First-principles data

When cesium silver indium chloride double perovskite (Fm-3m) is calculated with DFT (PBEsol), the lattice constant a is 10.38 Å, the density is 4.163 g/cm³ and the mean distance to the nearest neighbour is 2.772 Å. When it is measured, a = 10.469 Å (213 K, diffraction).
We ran LAK on rock-salt tin(II) telluride and found that its volume is 35.0 Å³ per atom. When it is measured, the volume is 31.55 Å³/atom (diffraction).
When Co1 La2 Ni2 (Cmce) is calculated with DFT (PBE), the volume is 19.0 Å³ per atom.
We ran r2SCAN meta-GGA on Au1 In1 S2 (C2/m) and found that its density of states within about 0.2 eV of the Fermi level is 0.260 states/eV per atom and its mean Fermi velocity is 4.842 10⁵ m/s.
We ran PET-OMat-S (machine-learned potential) on Ba2 La1 Nb1 O6 (Fm-3m) and found that its bulk modulus is 120 GPa.
We ran GFN1-xTB (tight binding) on CuAu-ordered GaAlAs2 (P-4m2) and found that its volume is 22.8 Å³ per atom.
When Ga1 N8 Y7 (P-6m2) is calculated with DFT (PBE) (remark: doubtful: it includes the strain energy of another functional's geometry), the formation energy is -1.41 eV per atom.
When rutile MgF2 (P42/mnm) is calculated with PBEsol+D3(BJ)-ATM, the volume is 10.8 Å³ per atom. When it is measured, the volume is 10.73 Å³/atom (diffraction).
When ordered In0.5Ga1.5TlP3 (P-4m2) is calculated with PET-OMAD-S (machine-learned potential), the shear modulus (Hill average) is 31.62 GPa, the Young's modulus (Hill average) is 81.97 GPa, the elastic constant C11 is 115.5 GPa, the elastic constant C12 is 31.44 GPa, the elastic constant C13 is 52.73 GPa and the elastic constant C33 is 98.05 GPa.
We ran WC on ordered InCl0.5Br0.5 (P4/mmm) and found that its lowest optical phonon at the zone centre (negative if imaginary) is 19.12 cm⁻¹.
We ran PW91 on NaCl-type magnesium selenide and found that its shear modulus (Hill average) is 43.07 GPa, its Young's modulus (Hill average) is 104.7 GPa, its elastic constant C11 is 119.0 GPa, its transverse speed of sound in a polycrystal is 3.266 km/s and its elastic Debye temperature is 388.3 K.
When ordered Li3OCl0.5Br0.5 (P4/mmm) (+2% biaxial strain in the (001) plane, other dimensions held) is calculated with HSE06@PBE, the calculated smallest direct gap is 6.124 eV.
When tantala (Ta2O5) (Cmmm) (+3% uniaxial strain along [100], other dimensions held) is calculated with PET-OMAD-S (machine-learned potential) (remark: without LO-TO splitting), the highest zone-center phonon frequency is 778 cm⁻¹.
When Al6Sb5As (Pm) (+3% uniaxial strain along [100], other dimensions held) is calculated with DFT (PBEsol), the mean distance to the nearest neighbour is 2.626 Å, the shortest distance from Al to its first shell of neighbours is 2.501 Å and the longest distance from Al to its first shell of neighbours is 2.756 Å.
When YIn5N6 (P2/m) (on the lattice of YSc5N6) is calculated with DFT (PBEsol), the mean distance to the nearest neighbour is 2.249 Å and the mean distance from the In site to its 6 nearest neighbours is 2.265 Å.
We ran r2SCAN meta-GGA on ordered Sc0.5Ga0.5N (R-3m) (+1% biaxial strain in the (10-10) plane) and found that its volume is 10.6 Å³ per atom.